First-principles data

At the SevenNet-0 (machine-learned potential) level, TaW2ReP4 (space group C2) shows an atomic volume of 14.8 Å^3/atom.
According to HSE06+D3(BJ), WNbS3Te (space group P3m1) has an atomic volume of 18.8 Å^3/atom.
According to HSE06+D3, In2TeS4 (space group C2/m) (-2.25% biaxial strain in the (001) plane) has an atomic volume of 26.7 Å^3/atom.
According to PET-MAD-S 1.6 (machine-learned potential), Nb4SnC2P (space group P-6m2) has an atomic volume of 14.8 Å^3/atom.
At the HSE06 level, Sn2ZnO3 (space group P21/m) shows an atomic volume of 18.2 Å^3/atom.
According to r²SCAN, ZnAlSbTe (space group R3m) (+2% uniaxial strain along [1-100]) has an atomic volume of 29.3 Å^3/atom.
According to CHGNet 0.3.0 (machine-learned potential), B20 ruthenium monosilicide (+1.5% uniaxial strain along [001]) has an atomic volume of 13.1 Å^3/atom.
At the optB88-vdW level, Pt3CdAg (space group P2/m) shows an atomic volume of 16.7 Å^3/atom.
At the LDA level, Ti3Cu2 (space group I4/mmm) (at 2 GPa) shows an atomic volume of 13.7 Å^3/atom.
At the revTPSS level, Li3PTe4 (space group P-43m) shows an atomic volume of 39.0 Å^3/atom.
According to r²SCAN+SOC, Pt5Cu (space group P4/mmm) has an atomic volume of 14.7 Å^3/atom.
At the r²SCAN level, L12 TiIr3 (+1% biaxial strain in the (001) plane) shows an atomic volume of 14.4 Å^3/atom. As measured, unstrained TiIr3 (Pm-3m) has a volume of 14.21 Å³/atom (diffraction).
According to r²SCAN+D4, Ba2Ag (space group I4/mmm) has an atomic volume of 43.0 Å^3/atom.
At the mBEEF level, ordered Ge0.5Si2.5C (space group Pmm2) (+3.6% uniaxial strain along [100]) shows an atomic volume of 15.0 Å^3/atom.
At the SOGGA level, Zr3N2 (space group R-3m) shows an atomic volume of 14.1 Å^3/atom.
At the HSE06 level, AlB2-type calcium disilicide (at 2.5 GPa) shows an atomic volume of 19.6 Å^3/atom. As measured, CaSi2 (P-3m1) at ambient pressure has a volume of 22.25 Å³/atom (diffraction).
According to LDA, Ti4CoCu3 (space group P4mm) has an atomic volume of 13.1 Å^3/atom.
According to vdW-DF3-opt2, MgYPdSi2 (space group F222) has an atomic volume of 17.7 Å^3/atom.
At the PBEsol level, HfZr2CN2 (space group Immm) shows an atomic volume of 12.0 Å^3/atom.
At the r²SCAN level, CsIn5Bi2 (space group P3m1) shows an atomic volume of 36.8 Å^3/atom.
According to rSCAN, TiSi2-type RuAl2 (-1% biaxial strain in the (001) plane) has an atomic volume of 13.5 Å^3/atom.
According to r²SCAN, TiSn5In2O2 (space group I4/mmm) has an atomic volume of 23.0 Å^3/atom.
According to GFN1-xTB (tight binding), B5N4P (space group I-4m2) has an atomic volume of 7.0 Å^3/atom.
According to r²SCAN+SOC, YHfAl6 (space group P-6m2) has an atomic volume of 18.0 Å^3/atom.
According to AM05, α-lithium oxide has an atomic volume of 8.2 Å^3/atom. Experiment gives Li2O (Fm-3m) a volume of 8.22 Å³/atom (diffraction).
At the LDA level, ordered Cd0.5Hg0.5Te (space group P-4m2) (at 8 GPa) shows an atomic volume of 29.4 Å^3/atom.
At the r²SCAN+SOC level, Ag2SnGeBr6 (space group R3) (-4.5% uniaxial strain along [0001]) shows an atomic volume of 31.8 Å^3/atom.
According to r²SCAN, delta-AuSn (space group P63/mmc) (+2% uniaxial strain along [1-100]) has an atomic volume of 23.1 Å^3/atom. Experimentally, unstrained AuSn (P63/mmc) has a volume of 22.35 Å³/atom (diffraction).
At the r²SCAN level, Mg2Al (space group P6_3/mmc) shows an atomic volume of 20.2 Å^3/atom.
At the LDA level, Ag2CdGeS4 (space group I-42m) shows an atomic volume of 21.7 Å^3/atom.
At the LDA level, NbWS3Se (space group P3m1) shows an atomic volume of 18.4 Å^3/atom.
At the PBEsol level, Cd2Hg4STe5 (space group P3m1) (+1.5% uniaxial strain along [1-100]) shows an atomic volume of 32.9 Å^3/atom.